Simulation summary

## CuAgO (Cmme), Cu(Ag)^× defect, 24-atom supercell
HSE06 hybrid DFT results
calculated widest gap near the Fermi level: 1.505 eV
calculated gap between filled and empty levels: 1.505 eV

## Mo2S3Se (P-1)
HSE06@PBE results
calculated widest gap near the Fermi level: 1.197 eV
calculated gap between filled and empty levels: 1.197 eV
lab value: Mo2S3Se (alloy, P63/mmc): optical gap = 1.79 eV (1 layer, photoluminescence)

## ferroelectric orthorhombic ZrO2, H(i)^× defect, 24-atom supercell
DFT (PBE) results
calculated widest gap near the Fermi level: 3.826 eV
calculated gap between filled and empty levels: 0.000 eV
lab value: undoped ZrO2 (phase not stated): band gap = 5.8 eV

## NaK4Cl5 (I4/m)
HSE06@PBE results
calculated widest gap near the Fermi level: 6.490 eV
calculated gap between filled and empty levels: 6.490 eV

## Pt4SSe7, 2D sheet
HSE06 hybrid DFT results
calculated widest gap near the Fermi level: 2.050 eV
calculated gap between filled and empty levels: 2.050 eV

## Ga3InTeSe3 (P3m1)
vdW-DF-cx results
calculated widest gap near the Fermi level: 0.415 eV
calculated gap between filled and empty levels: 0.415 eV

## orthorhombic BaCl2, Vac(Cl)^× defect (12-fold site), 24-atom supercell
HSE06@PBE results
calculated widest gap near the Fermi level: 4.784 eV
calculated gap between filled and empty levels: 1.022 eV
net spin moment of the cell: 1 μB
largest spin moment on one atom: 0.022 μB

## ZrMg2O4 (I-42d), N(O) defect, doped with 3.12% nitrogen
r2SCAN meta-GGA results
calculated widest gap near the Fermi level: 2.094 eV
calculated gap between filled and empty levels: 2.094 eV